DFT results

revTPSS gives chalcopyrite CuGaSe2 (I-42d) a longitudinal sound velocity of 4.34 km/s, a shear sound velocity of 2.25 km/s and a θ$_{Debye}$ of 265 K. Measurements on CuGaSe2 (I-42d) find a Debye temperature of 262 K (calorimetric, specific heat).

optB88-vdW gives sodium metasilicate (Na$_2$SiO$_3$) (No. 36) a length of lattice vector a of 10.555 Å, a cell length b of 6.089 Å and a c-axis length of 4.830 Å. When it is measured, a = 10.43, b = 6.02, c = 4.81 Å (diffraction, on the paper's own axes).

PBEsol predicts that hexavanadium tridecaoxide (V$_6$O$_{13}$) (No. 12) has a compression modulus of 183 GPa.

B3LYP gives dwornikite (NiSO$_4$·H$_2$O) a volume of 10.0 A^3/atom. Experiment gives it a volume of 9.50 Å³/atom (diffraction).

LDA gives half-Heusler HfCoSb a calculated band gap of 1.15 eV.

PET-OMat (a learned potential that was trained on PBE), at its own relaxed structure and not DFT's predicts that cotunnite-type SnCl2 (Pnma) has an enthalpy of formation of -1.00 eV per atom. As measured, it has a formation enthalpy of -325.1 kJ/mol, or -1.123 eV/atom (298 K, tabulated standard enthalpy of formation).

OFR2 predicts that zinc-blende AlP (F-43m) has an elastic modulus C$_{33}$ of 131 GPa, an elastic modulus C$_{44}$ of 63.1 GPa and an elastic modulus C$_{66}$ of 63.1 GPa.

r2SCAN+rVV10 gives scheelite-type calcium molybdate an enthalpy of formation of -2.79 eV per atom. Experiment gives CaMoO4 (I41/a) a formation enthalpy of -369.5 kcal/mol (298 K).

revPBE+D3 predicts that zircon-type scandium orthophosphate (remark: without LO-TO splitting) has a highest phonon wavenumber at q = 0 (without LO–TO splitting) of 1053 1/cm.

LDA predicts that EuCdGeS$_4$ (No. 40) has a length of lattice vector a of 9.911 Å, a cell length b of 9.779 Å and a c-axis length of 6.332 Å.

revPBE+D3 gives WB4 (P63/mmc) an enthalpy of formation of -0.31 eV per atom.

BLYP predicts that α-stannous oxide (remark: it relaxed far from the starting structure) has a calculated minimum direct band gap of 2.87 eV. Measurements on SnO (P4/nmm) find a smallest direct gap of 2.5 eV.

B3LYP gives orthorhombic sodium fluoborate an enthalpy of formation of -3.19 eV per atom. Experimentally, it has a formation enthalpy of -1845 kJ/mol (298 K, Kubaschewski's thermochemical tables).

vdW-DF-cx gives cubic perovskite europium titanium oxide an aggregate shear modulus of 108 GPa, an aggregate Young's modulus of 273 GPa, an aggregate Poisson's ratio of 0.260, an elastic modulus C$_{11}$ of 361 GPa, an elastic modulus C$_{12}$ of 104 GPa and an elastic modulus C$_{13}$ of 104 GPa. In experiments on it, the Young's modulus is 280 GPa (from the resonant ultrasound elastic moduli of Li et al.), the C11 is 307.2 GPa (cubic perovskite, single crystal, 288 K, resonant ultrasound spectroscopy) and the C12 is 107.1 GPa (at 288 K, by resonant ultrasound spectroscopy, on a single crystal).

revPBE+D3 gives antifluorite potassium selenide (No. 225) an enthalpy of formation of -1.13 eV per atom. In the lab, K2Se (Fm-3m) shows a formation enthalpy of -394 kJ/mol (298 K, thermochemical tables).

revPBE predicts that Ruddlesden–Popper Sr$_3$Ti$_2$O$_7$ (No. 139) has an enthalpy of formation of -2.92 eV per atom.